Calculations on Th3Pd3Sb4 in I-43d with GGA-PBE yield a formation energy of -1.0 eV/atom.
With r²SCAN, we obtain for Hf₂V₃Ru in P6₃/mmc, hexagonal a bulk modulus of 185 GPa.
With BEEF-vdW, we obtain for Be₃P₂ in I4̄2d, tetragonal a volume of 13 Å³/atom.
With GGA-PBE, we obtain for Na₃La₂(BO₃)₃ in Amm2, orthorhombic a formation energy of -2.6 eV/atom.
With r²SCAN, we obtain for Ta₂Mn₂Fe in I4/mmm, tetragonal a volume of 15 Å³/atom.
With r²SCAN, we obtain for RaSrHf₂O₆ in Cmmm, orthorhombic a density of 8.83 g/cm³, an energy above competing phases of 16 meV/atom and a cohesive energy of 6.90 eV/atom.
Calculations on Ba₃CdS₄ in I4̄3m, cubic with GGA-PBE yield a volume of 28 Å³/atom.
Calculations on Sb in Cccm, orthorhombic with r2SCAN+rVV10 yield a volume of 32 Å³/atom. When Sb (R-3m) is measured, the volume is 30.14 Å³/atom (diffraction).
Calculations on BaGe₂ in Cmmm, orthorhombic with r²SCAN yield a density of 5.49 g/cm³, a cohesive energy of 3.81 eV/atom and a states at Fermi level of 0.45 per eV per atom. Measurements on BaGe2 (orthorhombic BaSi2 type, Pnma) find a density of 5.14 g/cm³.
With HSEsol, we obtain for KLiSnAs₂ in I4̄m2, tetragonal a net magnetic moment of 0.0 μB/atom.
With PBEsol+DMFT at 600 K with a fixed double counting, paramagnetic, we obtain for Ti6Mn7H2 in C2/m (double counting: fixed, kelvin: 600) a paramagnet's gap by DMFT of 0.0 eV, a mass enhancement by DMFT of 1.9, an electronic heat capacity coefficient γ by DMFT, per formula unit of 84.4 mJ/(mol K²), a paramagnet's largest lasting local moment along one axis by DMFT of 1.1 μB and a largest instantaneous local moment along one axis by DMFT of 2.42 μB.
With DD-r2SCANH with spin-orbit coupling, we obtain for Na₂CdSe₂ in P2₁/m, monoclinic a calculated band gap of 2.7 eV.
With a Pourbaix diagram (r2SCAN, with tabulated energies of ions and oxides), we obtain for Pb₂(SO₄)F₂ in C2/c, monoclinic a largest share of its atoms other than O and H that dissolve or leave as gas from pH 5 to 9 and from 0.6 to 1 V of 100 %, a volume of the solids with oxygen that it turns into where it is least stable from pH 5 to 9 and from 0.6 to 1 V, over its own of 0.9, a largest driving force to decompose in water from pH 5 to 9 and from 0.6 to 1 V of 0.09 eV per atom and a log10 of its highest solubility in mol/kg from pH 5 to 9 and from 0.6 to 1 V of -0.20.
With GGA-PBE, we obtain for CaMnGe in P4/nmm a volume of 21 Å³/atom. Measurements on it find a volume of 21.53 Å³/atom (diffraction).
With r²SCAN, we obtain for Th₂AsN₂ in C2/m, monoclinic a density of 8.53 g/cm³, a cohesive energy of 6.62 eV/atom and a states at Fermi level of 0.124 per eV per atom.
Calculations on Rb2HfI6 in P-3m1 with r2SCAN+rVV10 yield a net magnetic moment of 0.0 μB/atom.